RbAgS [P4/nmm, no. 129]; DFT (PBEsol) (remark: doubtful); ε_∞ (isotropic average): 6.233; static refractive index n(0) averaged over directions: 2.497
zinc-blende beryllium selenide [F-43m, no. 216], under an applied pressure of 10 GPa; r2SCAN+D4; ε_∞ (isotropic average): 5.732; static refractive index n(0) averaged over directions: 2.394; optical anisotropy Δn (n_e − n_o): 0.000 [expt.: BeSe (F-43m) at ambient pressure: electronic permittivity 6.1]
Ga6PAs5 [P3m1, no. 156]; DFT (PBEsol) (remark: doubtful: two programs disagree under PBEsol); ε_∞ (isotropic average): 12.62; static refractive index n(0) averaged over directions: 3.553
AcCuOTe [P4/nmm, no. 129]; r2SCAN+D4; ε_∞ (isotropic average): 7.433; static refractive index n(0) averaged over directions: 2.726
Li2RaSnSe4 [I-42m, no. 121]; r2SCAN+D3(BJ); ε_∞ (isotropic average): 5.181; static refractive index n(0) averaged over directions: 2.276; optical anisotropy Δn (n_e − n_o): -0.017
KCd2GaSe4 [I-4, no. 82]; DFT (PBEsol) (remark: doubtful); ε_∞ (isotropic average): 6.923; static refractive index n(0) averaged over directions: 2.631
ordered Mg0.8Zn0.2Se [R3m, no. 160], under an applied pressure of 3 GPa; r2SCAN+D4; ε_∞ (isotropic average): 4.640; static refractive index n(0) averaged over directions: 2.154; optical anisotropy Δn (n_e − n_o): -0.030
Si5Ge [P2_1, no. 4]; DFT (PBEsol); ε_∞ (isotropic average): 26.02; static refractive index n(0) averaged over directions: 5.101